WMoS2Te2 [Pm], As substituting for Te (site 2 of 4), 1 in 8 by HSE06 => calculated maximum gap around the Fermi energy 0.460 eV, calculated electronic gap between occupied and empty levels 0.000 eV
stannite Cu2CdGeSe4 [I-42m] by r2SCAN0 => calculated maximum gap around the Fermi energy 1.870 eV, calculated electronic gap between occupied and empty levels 1.870 eV; vs measured: band gap 1.29 eV (stannite, 300 K, indirect)
Ca$_6$Sn$_2$O [Fm$\bar{3}$m], point defect Va$_{\mathrm{O}}^{×}$, periodic cell with 36 atoms by DD-RSH-CAM => calculated maximum gap around the Fermi energy 0.495 eV, calculated electronic gap between occupied and empty levels 0.495 eV
orthorhombic CuGeO$_3$, point defect Te$_{\mathrm{Ge}}$, site fraction 1/6 by MS-PBEl (remark: not the ground state; doubtful: the cells may be in different spin or electronic states, so their differences needn't come from the stated change) => calculated maximum gap around the Fermi energy 0.233 eV; vs measured: undoped CuGeO3 (Pmma): optical gap 3.5 eV (roughly, at an unstated temperature, from the absorption edge)